Calculated properties

Experiment gives CuI (F-43m) a formation enthalpy of -16.4 kcal/mol (298 K).
Q: What does PET-MAD (a learned potential that was trained on r2SCAN), at its own relaxed structure and not DFT's give for gamma-CuI (space group F-43m)?
A: The ΔEf is -0.19 eV per atom.

Task: estimate the DFT (LDA) result for natalyite (NaVSi2O6).
Answer: ΔEf -2.84 eV per atom

Q: What does PBE+D3 give for LaRu4Sb12 (lanthanum ruthenium antimonide) (space group Im-3)?
A: The ΔEf is -0.38 eV per atom.

As measured, Rb2CO3 (P21/c) has a formation enthalpy of -1136 kJ/mol (298 K).
Task: estimate the DFT-PBEsol result for Rb2CO3 (space group P21/c).
Answer: ΔEf -1.80 eV per atom

Experiment gives InCl (P213) a formation enthalpy of -186 kJ/mol (cubic).
Task: estimate the vdW-DF3-opt2 result for yellow InCl.
Answer: ΔEf -0.98 eV per atom

Task: estimate the HSE06+D3 result for YB6 (space group Pm-3m).
Answer: ΔEf -0.46 eV per atom

Task: estimate the optB88-vdW result for alpha-VIr (space group Cmmm).
Answer: ΔEf -0.56 eV per atom

Task: estimate the r2SCAN+D4 result for LaAu2Ge2 (space group I4/mmm).
Answer: ΔEf -0.65 eV per atom

Measurements on CuAl2O4 (Fd-3m) find a formation enthalpy of -1824 kJ/mol (powder, DSC of the reaction with CO).
Q: What does hybrid DFT (HSE06) give for CuAl2O4 (copper aluminum oxide) (space group Fd-3m)?
A: The ΔEf is -2.42 eV per atom.

Task: estimate the vdW-DF2 result for D022 NbAl3.
Answer: ΔEf -0.42 eV per atom

Task: estimate the DFT (LDA) result for Sm-211 (BaSm2CuO5).
Answer: ΔEf -2.95 eV per atom

Q: What does r2SCAN+rVV10 give for Pb4FeSb6S14 (space group P21/c)?
A: The ΔEf is -0.46 eV per atom.

Q: What does DFT (r2SCAN) give for LaTe3 (space group Cmcm)?
A: The ΔEf is -1.24 eV per atom.

In experiments on ReSi (P213), the formation enthalpy is -52.7 kJ/mol (298 K).
Q: What does BEEF-vdW give for FeSi-type ReSi?
A: The ΔEf is -0.27 eV per atom.

Q: What does rVV10 give for NiTa2O6 (nickel tantalum oxide) (space group P42/mnm)?
A: The ΔEf is -2.57 eV per atom.

Q: What does DFT-PBEsol give for BaV6O11 (barium vanadium oxide) (space group P63/mmc)?
A: The ΔEf is -2.52 eV per atom.